Zn₂CaF₆ (Pbcn, #60), ion: Mn2+; a hybrid's calculation of manganese's light (HSE06 ΔSCF on r²SCAN+U's structure, scaled to measurement); energy of Mn²⁺'s emission 2.322 eV
IrRhCa₂O₆ (P2₁/c, #14), neutral O-site vacancy (V_O); r2SCAN; change of the net moment by a vacancy 0.00 μB
Pb₂Y₄C (I4/mmm, #139); r2SCAN; net moment 0.0 μB/atom
CoFe₂Si (111) surface (P4/nmm, #129); r2SCAN; surface energy 2.5 J/m2
GaAg₁₆Y₁₅Se₃₂ (P1, #1); revTPSS; energy of formation -1.2 eV/atom
KClO₂ (potassium chlorite) (Cmcm, #63); r2SCAN; density 2.48 g/cm³; energy above competing phases 362 meV/atom; cohesive energy 2.73 eV/atom
GaAlAsP (R3m), interstitial F; r²SCAN, against HSE06's band edges; defect's donor level, below the conduction-band bottom 1.88 eV; defect's acceptor level, above the valence-band top 0.22 eV; defect's deepest level, from the nearer band edge 0.22 eV
Th2RuAl3 (P63/mmc); r2SCAN; net moment 0.0 μB/atom
K2SnSe2 (P21/c), Na on Sn's site; the study of a defect (r²SCAN+rVV10, against HSE06's band edges, with one trapped carrier's self-interaction removed); defect's formation energy in mid-gap, under the growth that favours it 0.58 eV; defect's formation energy in mid-gap on its cheapest site, under the growth that favours it 0.58 eV
Al₄Ta₁₁ (001) surface (P4₂/mnm, #136); r2SCAN; work function 4.0 eV
Sc₃YO₆ (P2₁/m, #11), Ca on the Sc site (Ca_Sc); the study of a defect (r²SCAN, against HSE06's band edges, with one trapped carrier's self-interaction removed); defect's formation energy in mid-gap, under the growth that favours it 0.12 eV
PbSc₂N (P6₃/mmc, #194); r2SCAN; shear modulus 72 GPa; Young's modulus 178 GPa
ordered Cd₀.₈Zn₀.₂O (R3m, #160), Na at an interstitial site (Naᵢ); r2SCAN; volume that one added Na atom takes up 27.7 Å³; change of the cell's net moment with one Na atom added 0.00 μB
Zr₂BCl₂ (R3̄m, #166); vdW-DF3-opt2; net moment 0.0 μB/atom
Pt₂La₃ (R3̄, #148); r2SCAN; shear modulus 12 GPa; Young's modulus 35 GPa
Ni3Ir2 (C2/m), (112) surface; r2SCAN; surface energy 2.2 J/m2